How well do first-principles methods describe Cs2ZnSn3Se8 (P212121)?

### Band gap
| source | value | notes |
|---|---|---|
| GLLB-SC, on the r2SCAN+rVV10 structure | 2.33 eV | calculated |
| r2SCAN with spin-orbit coupling, on the r2SCAN+rVV10 structure | 1.46 eV | calculated |
| optB88-vdW | 0.94 eV | calculated |
| PBE+D3 | 1.05 eV | calculated |
| G0W0 from r2SCAN, on the r2SCAN+rVV10 structure | 2.47 eV | calculated |
| PBEsol | 1.00 eV | calculated |
| LDA | 0.86 eV | calculated |
| mBJ, on the r2SCAN+rVV10 structure | 1.86 eV | calculated |
| PBEsol-1/2, on the r2SCAN+rVV10 structure | 1.87 eV | calculated |
| HISS, on the r2SCAN+rVV10 structure | 2.35 eV | calculated |
| r2SCAN, corrected for spin-orbit coupling | 1.61 eV | calculated |
| HLE17, on the r2SCAN+rVV10 structure | 1.51 eV | calculated |
| r²SCAN | 1.65 eV | calculated |
| LAK | 1.74 eV | calculated |
| expt. | 2.12 eV | orthorhombic |

### Volume
| source | value | notes |
|---|---|---|
| vdW-DF2 | 36.84 Å³/atom | calculated |
| vdW-DF3-opt2 | 32 Å³/atom | calculated |
| r2SCAN+rVV10 | 32.38 Å³/atom | calculated |
| PBEsol | 32.03 Å³/atom | calculated |
| HSEsol | 32.84 Å³/atom | calculated |
| LDA | 29.88 Å³/atom | calculated |
| PBE+D3 | 32.18 Å³/atom | calculated |
| rVV10 | 33.16 Å³/atom | calculated |
| HSE06+D3 | 30.91 Å³/atom | calculated |
| r2SCAN+D4 | 33.14 Å³/atom | calculated |
| vdW-DF-cx | 31.73 Å³/atom | calculated |
| optB86b-vdW | 32.26 Å³/atom | calculated |
| r²SCAN | 34.32 Å³/atom | calculated |
| LAK | 35.16 Å³/atom | calculated |
| expt. | 32.44 Å³/atom | 293 K, diffraction |

### Density
| source | value | notes |
|---|---|---|
| r2SCAN+rVV10 | 4.83 g/cm³ | calculated |
| expt. | 4.822 g/cm³ | orthorhombic, calculated from X-ray cell |